Computed values

FePt2Ni (P-6m2) / SevenNet-l3i5 (machine-learned potential) / C44: 63.88 GPa / Poisson's ratio from the Hill-averaged bulk and shear moduli: 0.402 / polycrystalline longitudinal sound velocity: 4.957 km s⁻¹ / polycrystalline shear wave velocity: 2.009 km s⁻¹ / elastic-constant Debye temperature TD: 284.0 K
YGaN2 (P4/mmm), at 3 GPa / LDA / C44: 108.1 GPa
CdCl2-type NiCl2 (R-3m) / rVV10 / C44: 6.60 GPa / max. atomic spin moment ms: 1.483 μ_B / Poisson's ratio from the Hill-averaged bulk and shear moduli: 0.285 [experimental value: ordered moment = 2.11 μB (CdCl2 type, for Ni)]
TiTaMo2 (Fm-3m) / PBE / C44: 36.19 GPa / intraband plasma frequency ωp (isotropic average): 7.659 eV / direction-averaged ρλ: 5.053 10⁻¹⁶ Ω m² / Poisson's ratio from the Hill-averaged bulk and shear moduli: 0.395 / polycrystalline longitudinal sound velocity: 4.939 km s⁻¹ / polycrystalline shear wave velocity: 2.061 km s⁻¹
VZrC2 (P4/mmm), on the lattice of HfZrC2 / MACE-MPA-0 (machine-learned potential) / C44: 111.4 GPa / Poisson's ratio from the Hill-averaged bulk and shear moduli: 0.153 / polycrystalline longitudinal sound velocity: 6.803 km s⁻¹ / polycrystalline shear wave velocity: 4.355 km s⁻¹ / elastic-constant Debye temperature TD: 607.4 K
PdCd3 (Pm-3m), on the lattice of ZrCd3 / PBEsol / C44: 23.67 GPa / Poisson's ratio from the Hill-averaged bulk and shear moduli: 0.349 / polycrystalline longitudinal sound velocity: 2.765 km s⁻¹ / polycrystalline shear wave velocity: 1.332 km s⁻¹ / elastic-constant Debye temperature TD: 162.9 K
alpha-quartz GeO2 (P3221) / PET-OMat-S (machine-learned potential) / C44: 34.72 GPa / Poisson's ratio from the Hill-averaged bulk and shear moduli: 0.205 / polycrystalline longitudinal sound velocity: 4.299 km s⁻¹ / polycrystalline shear wave velocity: 2.617 km s⁻¹ / elastic-constant Debye temperature TD: 353.9 K [experimental value: C44 = 37 GPa (single crystal, Brillouin scattering), longitudinal speed of sound = 4.1 km/s (α-quartz, polycrystal), transverse speed of sound = 2.55 km/s (α-quartz, polycrystal); GeO2 (amorphous): Poisson's ratio = 0.192; GeO2 (rutile, P42/mnm): Debye temperature = 773.3 K (293 K, from elastic constants, Hill average of single-crystal elastic constants, ultrasonic pulse)]
Al5N3As2 (I-4m2) / PET-OMat-S (machine-learned potential) / C44: 72.35 GPa / Poisson's ratio from the Hill-averaged bulk and shear moduli: 0.317 / Vickers hardness HV from an empirical formula: 7.483 GPa / polycrystalline longitudinal sound velocity: 7.089 km s⁻¹ / polycrystalline shear wave velocity: 3.668 km s⁻¹ / elastic-constant Debye temperature TD: 498.7 K
InGaAlP3 (P3m1) / PET-MAD-S 1.6 (machine-learned potential) / C44: 35.95 GPa / Poisson's ratio from the Hill-averaged bulk and shear moduli: 0.267 / Vickers hardness HV from an empirical formula: 6.135 GPa / polycrystalline longitudinal sound velocity: 5.788 km s⁻¹ / polycrystalline shear wave velocity: 3.264 km s⁻¹ / elastic-constant Debye temperature TD: 385.3 K
NbRu (P4/mmm) / PET-OMat-S (machine-learned potential) / C44: 48.41 GPa / Poisson's ratio from the Hill-averaged bulk and shear moduli: 0.399 / polycrystalline longitudinal sound velocity: 5.386 km s⁻¹ / polycrystalline shear wave velocity: 2.210 km s⁻¹ / elastic-constant Debye temperature TD: 294.9 K
TiNbRu2 (P4/mmm) / PET-MAD-S 1.6 (machine-learned potential) / C44: 73.28 GPa
Hf2ZrS3Se3 (P3m1) / PET-MAD-S 1.6+D3(BJ) (machine-learned potential) / C44: 9.45 GPa / Poisson's ratio from the Hill-averaged bulk and shear moduli: 0.216